DFT results

| Crystal | Space group | System | Method | Remark | Result | measured |
|---|---|---|---|---|---|---|
| SnGe3Se3Te | Pm | strained +3.38% in shear between [010] and [100] | HSE06@PBE | - | calculated band gap 0.85 eV | - |
| H6SeSBr2 | R3m | (0001) biaxial strain, ε = -1% | rev-vdW-DF2 | doubtful: it relaxed to a cell whose proportions differ from the given one's by over 8% | hole mass (harmonic mean over directions) 0.747 m_e; energy relative to the unstrained cell 0.306 meV/atom; mean in-plane stress, positive in tension -0.302 GPa | - |
| AlGa3BSb5 | R3m | - | HSE06 | - | volume 26.8 Å³/atom | - |
| Fe2MnPd | Fm-3m | - | vdW-DF-cx | - | net moment 1.99 μB/atom | - |
| parkerite-type Bi2Pd3Se2 | - | - | PET-MAD-S 1.6 (machine-learned potential) | - | volume 22.4 Å³/atom | - |
| Hf3Au5 | P4/mmm | - | SevenNet-0 (machine-learned potential) | - | shear modulus (Hill average) 15.74 GPa; Young's modulus (Hill average) 45.65 GPa; elastic constant C11 166.4 GPa; elastic constant C12 151.1 GPa; elastic constant C13 143.6 GPa; elastic constant C33 166.4 GPa | - |
| GdRu2GeSi | I4mm | - | SevenNet-0 (machine-learned potential) | - | shear modulus (Hill average) 42.43 GPa; Young's modulus (Hill average) 114.8 GPa; elastic constant C11 203.2 GPa; elastic constant C12 102.0 GPa; elastic constant C13 94.23 GPa; elastic constant C33 187.1 GPa | - |
| SnVO4 | Pmn21 | - | PBEsol | - | net moment 0.17 μB/atom | - |
| ordered AlP0.4As0.6 | I-4m2 | under 4 GPa pressure | r2SCAN | - | median energy of the optical transitions 5.211 eV | - |
| RuNbSi | P-62m | - | PET-MAD-S 1.6 (machine-learned potential) | - | bulk modulus 212 GPa | - |
| ZrIrCo4 | F-43m | +1.5% uniaxial strain along [001] | r2SCAN | - | net moment 1.20 μB/atom | - |
| Hf2TaWC4 | C2/m | - | PBEsol | - | volume 11.3 Å³/atom | - |
| Pb5Mg2S5Se2 | R3m | - | r2SCAN | - | lattice constant a 4.098 Å; lattice constant c 71.71 Å; density 6.701 g/cm³; mean distance to the nearest neighbour 2.888 Å | - |
| AlGa4CuTe8 | P-42m | uniaxial strain ∥ [001]: -3% | HSE06 | - | calculated smallest direct gap 1.065 eV; median energy of the optical transitions 4.703 eV | - |
| PtGeTe | Pca21 | - | MACE-MPA-0 (machine-learned potential) | - | shear modulus (Hill average) 44.17 GPa; Young's modulus (Hill average) 116.1 GPa; Poisson's ratio (Hill average) 0.315; longitudinal speed of sound in a polycrystal 3.975 km/s; transverse speed of sound in a polycrystal 2.068 km/s; elastic Debye temperature 249.0 K | - |
| CuPt-ordered In2AsSb | R3m | - | LDA (VWN) | - | density of states within about 0.2 eV of the Fermi level 0.049 states/eV per atom | - |
| SmNi3B2 | P6/mmm | - | rMS-RPBEl | - | net moment 1.00 μB/atom | - |
| RhU2C2 | I4/mmm | - | PBEsol | - | density of states within about 0.2 eV of the Fermi level 1.627 states/eV per atom; spin polarisation near the Fermi level 54.88 %; largest spin moment on one atom 0.634 μB | - |
| C4H7I2NS2 | Cc | at 10 GPa | rVV10 | - | hole mass (harmonic mean over directions) 1.706 m_e | - |
| Al2PdFe | P4/mmm | in the FeNiAl2 lattice | r2SCAN | - | lowest optical phonon at the zone centre (negative if imaginary) 182.3 cm⁻¹ | - |
| HgCd5S5Te | P3m1 | - | SevenNet-0+D3(BJ) (machine-learned potential) | - | volume 26.8 Å³/atom | - |
| Ti2MoGe6 | C222 | - | r2SCAN | - | calculated band gap 0.00 eV | - |
| NiMoF6 | R-3 | - | r2SCAN | - | elastic Debye temperature 363.5 K | - |
| MnGe | P213 | - | LDA | - | density of states within about 0.2 eV of the Fermi level 0.473 states/eV per atom; spin polarisation near the Fermi level -15.44 %; largest spin moment on one atom 2.239 μB | ordered moment 1.81 μB (for Mn, in a model of a helix of constant moment, at 1.8 K, by neutron diffraction, on a powder) |
| Bi2ScKO6 | R3 | R3-type order, 25% pairs of dissimilar atoms | PBEsol | - | volume 14.2 Å³/atom | - |
| C20H24N4O10 | P-1 | under 1.5 GPa pressure | mTASK | doubtful | hole mass (harmonic mean over directions) 4.416 m_e | - |
| PbFe5 | P-3m1 | in the Fe5Ge lattice | PBEsol | - | density of states within about 0.2 eV of the Fermi level 0.769 states/eV per atom; spin polarisation near the Fermi level -20.88 %; largest spin moment on one atom 2.302 μB | - |
| AlFe6Ge2 | P-62m | - | PBEsol | - | net moment 1.32 μB/atom | - |
| Ag2MgSiTe4 | I-4 | - | PET-OMat-S (machine-learned potential) | - | energy of formation -0.29 eV/atom | - |
| Zr3IrPdIn3 | P-6 | - | PBEsol+DMFT | - | largest lasting moment of a d shell in the paramagnet 0.011 μB; largest instantaneous moment of a d shell 0.792 μB; mass enhancement of the quasiparticles 1.003 | - |
| LiPd2Sb | Fm-3m | on the lattice of YPd2Sb | rSCAN | - | density of states within about 0.2 eV of the Fermi level 0.480 states/eV per atom; mean Fermi velocity 6.878 10⁵ m/s | - |
| MoNi2Zn | P4/mmm | - | HSE06 | - | calculated band gap 0.00 eV | - |